Simulation summary

Q: What does DFT-LDA give for SbFeO2F2 (C2/c) (+1% biaxial strain in the (100) plane) (remark: doubtful: the k-points may have missed a band edge, or a crossing of bands)?
A: The hole mass (harmonic mean over directions) is 1.373 m_e.

Q: What does HSE06@PBE give for Ba2ZrSnO6 (P4/mmm)?
A: The calculated band gap is 3.55 eV.
As measured, BaZr0.5Sn0.5O3 (alloy, Pm-3m) has a band gap of 4.2 eV (UV-vis diffuse reflectance at room temperature).

Q: What does r2SCAN meta-GGA give for Ta2GeSn (P-6m2)?
A: The density of states within about 0.2 eV of the Fermi level is 0.823 states/eV per atom.

Task: estimate the DFT (PBEsol) result for CaAl2HfO6 (Imm2).
Answer: volume 9.9 Å³ per atom

Task: estimate the DFT (PBEsol) result for Pb4SSe2Te (C2/m) (-1% uniaxial strain along [010]).
Answer: energy relative to the unstrained cell 0.521 meV/atom and uniaxial stress, positive in tension -0.563 GPa

Task: estimate the HSE06@PBE result for a 2D sheet of In3GaSe4.
Answer: calculated smallest direct gap 2.512 eV

Q: What does RPBE give for CsCl-type CoSi (remark: doubtful: it includes the strain energy of another functional's geometry)?
A: The energy relative to the P213 structure is 198.6 meV/atom.

Q: What does SevenNet-0 (machine-learned potential) give for Pb2TiZrO6 (P4/mmm)?
A: The volume is 13.8 Å³ per atom.

Task: estimate the MACE-MPA-0+D3(BJ) (machine-learned potential) result for SbAsP2 (P1) (+6.75% shear strain between [010] and [100]) (remark: without LO-TO splitting).
Answer: highest zone-center phonon 276 cm⁻¹

Q: What does DFT (PBE) give for InGaAl2P4 (Pm)?
A: The formation energy is -0.46 eV per atom.

Task: estimate the PBE+D3(BJ) result for AlB3N4 (Imm2) (at 1 GPa).
Answer: calculated smallest direct gap 2.732 eV

Q: What does r2SCAN meta-GGA give for Mo (Im-3m)?
A: The volume is 15.6 Å³ per atom.
Measurements on it find a volume of 15.57 Å³/atom (diffraction).

Task: estimate the WC result for Ta2MoN3 (P-6) (remark: doubtful: it includes the strain energy of another functional's geometry).
Answer: formation energy -0.97 eV per atom

Q: What does DFT (PBE) give for Mg3Ag (P63/mmc)?
A: The volume is 20.2 Å³ per atom.

Q: What does PET-OMat-S (machine-learned potential) give for IrCoGe2 (P21)?
A: The volume is 14.1 Å³ per atom.

Task: estimate the PET-OMat-S (machine-learned potential) result for RhCo2 (P-3m1).
Answer: volume 12.2 Å³ per atom

Q: What does PET-MAD-S 1.6 (machine-learned potential) give for In2Ga2AlAs5 (Imm2) (+1.2% biaxial strain in the (001) plane)?
A: The energy relative to the unstrained cell is 1.984 meV/atom and the mean in-plane stress, positive in tension is 1.045 GPa.

Q: What does DFT (PBEsol) give for Cu2InAlO4 (P-3m1) (on the lattice of Cu2InGaO4)?
A: The calculated band gap is 0.63 eV.

Task: estimate the vdW-DF-cx result for V2SSe3 (P3m1).
Answer: magnetic moment 0.27 μB per atom

Task: estimate the DFT-LDA result for PtNiSi (I-4m2).
Answer: density of states within about 0.2 eV of the Fermi level 0.508 states/eV per atom and mean Fermi velocity 5.741 10⁵ m/s

Q: What does GFN1-xTB (tight binding) give for CSi2N4 (P21/m) (-1% uniaxial strain along [010]) (remark: without LO-TO splitting)?
A: The highest zone-center phonon is 1101 cm⁻¹.

Q: What does PET-OMat-S (machine-learned potential) give for cubic perovskite KTaO3 (-2% biaxial strain in the (001) plane) (remark: without LO-TO splitting)?
A: The highest zone-center phonon is 580 cm⁻¹.
Experimentally, unstrained KTaO3 (Pm-3m) has a highest zone-centre phonon of 546 cm⁻¹ (single crystal, 300 K, hyper-Raman scattering).

Q: What does DFT (PBE) give for Ti4C3N (R-3m)?
A: The volume is 10.1 Å³ per atom.

Task: estimate the MACE-MPA-0 (machine-learned potential) result for FeCoNi6 (P4/mmm).
Answer: shear modulus (Hill average) 105.7 GPa, Young's modulus (Hill average) 272.4 GPa, elastic constant C11 307.1 GPa, elastic constant C12 166.9 GPa, elastic constant C13 168.0 GPa and elastic constant C33 314.6 GPa

Task: estimate the DFT (PBEsol) result for Ba2BiNbO6 (Pmm2) (remark: doubtful).
Answer: electron effective mass 1.55 electron masses

Q: What does HSE06@PBE give for BiSbS3 (Pnma)?
A: The calculated smallest direct gap is 1.740 eV.

Task: estimate the DFT (PBE) result for theta-Al2O3 (C2/m) (+2% uniaxial strain along [001]).
Answer: electron effective mass 0.38 electron masses

Q: What does DFT (PBE) give for La8Rh2Co3 (Pm-3m)?
A: The formation energy is -0.19 eV per atom.

Task: estimate the DFT (PBE) result for MgTe (P63/mmc).
Answer: calculated smallest direct gap 0.666 eV
In experiments on MgTe (F-43m), the band gap is 3.6 eV.

Q: What does DFT (PBE) give for SnCoPF (P4/mmm) (remark: without LO-TO splitting)?
A: The highest zone-center phonon is 353 cm⁻¹.

Q: What does DFT (PBE) give for PdCo3Ge4 (Pm)?
A: The density of states within about 0.2 eV of the Fermi level is 0.466 states/eV per atom.

Task: estimate the PBE+U result for Sr4Co2In2O9 (Fmmm).
Answer: formation energy -2.29 eV per atom